Calculated properties

SG4 gives TaNbW2C2 (Pm) a cell volume per atom of 13.0 Å³ per atom.
r2SCAN predicts that Li₆AgAuO₂ (P6̄m2) has a cell volume per atom of 15.0 Å³ per atom.
r2SCAN predicts that BaIrO₂ (Cmcm) has a cell volume per atom of 17.2 Å³ per atom.
In experiments on GaP (F-43m), the volume is 20.24 Å³/atom (diffraction). LDA gives rock-salt GaP a cell volume per atom of 16.1 Å³ per atom.
PET-MAD-S 1.6 (machine-learned potential) predicts that ordered Si₀.₅Ge₀.₂₅Sn₀.₂₅ (R3̄m) has a cell volume per atom of 24.3 Å³ per atom.
r2SCAN predicts that GaB₂As₃ (P3m1) has a cell volume per atom of 16.5 Å³ per atom.
r²SCAN+D4 predicts that CsNaI2 (P4/nmm) has a cell volume per atom of 47.2 Å³ per atom.
r2SCAN gives Mg₂HgSeTe₂ (Cm) a cell volume per atom of 31.8 Å³ per atom.